| Formula | Symmetry | expt. | Theory | Remark | Volume [Å³ per atom] |
|---|---|---|---|---|---|
| 2H delafossite AlAgO2 | - | volume 11.09 Å³/atom (diffraction) | DFT (r2SCAN) | - | 11.0 |
| MnCoSn2O6 | R3 | - | CHGNet 0.3.0 (machine-learned potential) | not the ground state | 12.0 |